Computed values

| Formula | Symmetry | Case | Functional | Remark | Result | measured |
|---|---|---|---|---|---|---|
| rock salt cadmium selenide | - | +2% biaxial strain parallel to (001) | MS-B86bl | - | density of electronic states g(E) within roughly 0.2 eV on either side of the Fermi level 0.250 states/eV per atom; Fermi velocity averaged over the Fermi surface 3.456 10⁵ m/s; E(ε) − E(0) 5.454 meV atom⁻¹; mean biaxial stress (tension positive) 1.999 GPa | - |
| trigonal GaSbSn | P-3m1, trigonal | ε_[1-100] = +3%, uniaxial | PBEsol | - | lowest zone-center optical phonon frequency (negative if imaginary) 28.62 cm^-1 | - |
| monoclinic ClF5O2W2 | C2/m, monoclinic | - | rVV10 | - | E_f -2.33 eV per atom | - |
| PtTe2 | P-3m1 | - | PBEsol | - | atomic volume 24.3 A^3/atom | volume 24.43 Å³/atom (diffraction) |
| rhombohedral ordered Mg0.4Cd0.6S | R-3m, rhombohedral | +2% biaxial (10-10) strain at constant perpendicular cell length | PBEsol | doubtful | mean high-frequency relative permittivity 7.608; long-wavelength refractive index n_∞ averaged over polarisation directions 2.758 | - |
| trigonal Fe2O6Sr | P-31m, trigonal | - | PBEsol | not the ground state | isotropic shear modulus μ (Hill approximation) 47.62 GPa; aggregate Young's modulus Y (VRH) 125.3 GPa; second-order elastic constant C11 217.4 GPa; second-order elastic constant C12 97.67 GPa; second-order elastic constant C13 71.56 GPa; second-order elastic constant C33 140.1 GPa | - |
| Au3Cd2 | I4/mmm | - | r²SCAN | - | E_f -0.17 eV per atom | - |
| orthorhombic CaHf2O6Pb | Imm2, orthorhombic | - | DD-r2SCANH | - | calculated energy gap 5.09 eV | - |